Simulation summary

When SrN (C2/m) is calculated with r2SCAN, the lattice constant a is 13.58 Å, the lattice constant b is 3.768 Å and the lattice constant c is 6.730 Å. When it is measured, a = 13.46, b = 3.81, c = 6.723 Å (diffraction, on the paper's own axes). When a (111)-oriented MoO$_{2}$ surface (Fm$\bar{3}$m) (film 8.5 angstroms in thickness) is calculated with TASK, the ionization potential is 4.85 eV. We ran r2SCAN+SOC on AgSbSe$_{3}$ (C2/m) (remark: doubtful: it includes the strain energy of another functional's geometry) and found that its formation energy is -0.14 eV per atom. When the Sb$_{\mathrm{Ge}}$ defect in α-cristobalite GeO$_{2}$ (sublattice concentration 1/8) is calculated with OFR2, the net spin moment of the cell is 1 μB and the largest spin moment on one atom is 0.224 μB. When the (100) surface of CuAsSe2 (Pna21) (3.8 Å film) is calculated with HISS, the calculated band gap is 1.74 eV. When Sc5GeS5 (C2/m) is calculated with PBEsol, the elastic Debye temperature is 490.8 K. When a neutral Pd-on-La antisite (next to 12 Si) in La2PdSi3 (P6/mmm) (24-atom cell) is calculated with PBEsol, the density of states within about 0.4 eV of the Fermi level is 0.479 states/eV per atom. We ran r2SCAN+SOC on the Cd$_{\mathrm{Sn}}$ defect in IrSn (P$\bar{3}$m1) (sublattice concentration 1/18) and found that its density of states within about 0.4 eV of the Fermi level is 0.453 states/eV per atom.